r2SCAN gives tetragonal KScOCl2 (P4/mmm, no. 123) a calculated smallest direct gap of 2.90 eV.
HSE06 predicts that tetragonal Na3PO4 (P-42_1c, no. 114) has a calculated smallest direct gap of 6.14 eV.
HSE06 gives monoclinic Rb2Te2 (P2/m, no. 10) a calculated smallest direct gap of 1.32 eV.
r2SCAN+U+rVV10 predicts that tetragonal SrLaFeO4 (I4mm, no. 107) has a calculated smallest direct gap of 2.60 eV.
r2SCAN predicts that rhombohedral LiHgO (R-3m, no. 166) has a calculated smallest direct gap of 1.60 eV.
r2SCAN gives rhombohedral Eu2HBr4 (R-3m, no. 166) a calculated smallest direct gap of 1.40 eV.
As measured, Cu2CdGeTe4 (I-42m) has a density of 6.12 g/cm³ (stannite, 300 K, X-ray). HSEsol predicts that Cu2CdGeTe4 (I-42m) has a calculated smallest direct gap of 0.77 eV, a density ρ of 6.14 g cm⁻³ and a decomposition energy (negative if stable) of -8 meV per atom.
HSE06 gives orthorhombic LuAcS3 (Cmcm, no. 63) a calculated smallest direct gap of 2.24 eV.
HSE06 gives tetragonal YAlN2 (P4/nmm, no. 129) a calculated smallest direct gap of 1.51 eV, a density ρ of 5.04 g cm⁻³ and a decomposition energy (negative if stable) of 266 meV per atom.
HSE06 gives LiTmS2 (R-3m) (remark: 4f levels left out) a calculated smallest direct gap of 4.14 eV.
In experiments on BiGaTeO6 (P312), the band gap is 3.49 eV (298 K, UV-vis diffuse reflectance). PBE gives trigonal BiGaTeO6 (P-31c, no. 163) a calculated smallest direct gap of 2.52 eV.
PBE gives tetragonal BaI6 (P4/mcc, no. 124) a calculated smallest direct gap of 1.66 eV.
HSE06 gives tetragonal TlReO4 (P4/nbm, no. 125) a calculated smallest direct gap of 3.64 eV.
Experiment gives Na2BeF4 (Pnma) a density of 2.47 g/cm³. r2SCAN0 gives Na2BeF4 (I4/mmm) a calculated smallest direct gap of 11.05 eV, a density ρ of 3.22 g cm⁻³ and a decomposition energy (negative if stable) of 152 meV per atom.
In the lab, CsBiS2 (β, CsSbS2 type, P21/c) shows a band gap of 1.43 eV. r2SCAN+rVV10 gives monoclinic CsBiS2 (P2_1/m, no. 11) a calculated smallest direct gap of 1.87 eV.
HSE06 gives cubic Os2ZrSn (Fm-3m, no. 225) a calculated smallest direct gap of 1.20 eV.
HSE06 gives tetragonal LuZnBiO (P4/nmm, no. 129) a calculated smallest direct gap of 0.66 eV, a density ρ of 9.73 g cm⁻³ and a decomposition energy (negative if stable) of 119 meV per atom.
HSEsol predicts that Cs2P2S6 (Immm) has a calculated smallest direct gap of 2.95 eV, a density ρ of 2.84 g cm⁻³ and a decomposition energy (negative if stable) of -66 meV per atom.
HSE06 predicts that tetragonal SrCu2ZnO4 (P4/mmm, no. 123) has a calculated smallest direct gap of 2.87 eV and a density ρ of 5.24 g cm⁻³.
HSE06 predicts that cubic Tl2PdBr6 (Fm-3m, no. 225) has a calculated smallest direct gap of 1.16 eV.
r2SCAN gives orthorhombic NaV7O8 (Fmm2, no. 42) a calculated smallest direct gap of 0.24 eV.
r2SCAN gives KBiHfS4 (Pmm2) a calculated smallest direct gap of 1.63 eV.
HSE06 predicts that monoclinic Be3HCl5 (C2/m, no. 12) has a calculated smallest direct gap of 7.51 eV.
HSE06 gives monoclinic Na3MgNbO5 (C2/m, no. 12) a calculated smallest direct gap of 5.10 eV.
r2SCAN+U+rVV10 gives orthorhombic Sr7Cr2H2O9 (Immm, no. 71) a calculated smallest direct gap of 1.35 eV.
HSE06 gives orthorhombic CsPbBi (Cmc2_1, no. 36) a calculated smallest direct gap of 0.61 eV.
HSE06 gives trigonal Y3SBr7 (P3m1, no. 156) a calculated smallest direct gap of 4.29 eV.
r2SCAN+rVV10 predicts that monoclinic Dy3B8S11Cl3 (P2_1/m, no. 11) (remark: 4f levels left out) has a calculated smallest direct gap of 2.36 eV.
r2SCAN+U predicts that tetragonal RbK2CrO4 (I-42m, no. 121) has a calculated smallest direct gap of 0.85 eV.
HSE06 predicts that cubic Ba2HgWO6 (Fm-3m, no. 225) has a calculated smallest direct gap of 4.39 eV.
r2SCAN+U predicts that Li3Cr2O5 (P-1) has a calculated smallest direct gap of 0.51 eV.
HSE06 predicts that CsNaH2 (Cmcm) has a calculated smallest direct gap of 4.43 eV.